Simulation summary

1. CoNbO$_4$ (C2/m): PBEsol atomic volume 12 A^3/atom [experimental value: volume = 11.76 Å³/atom (diffraction)]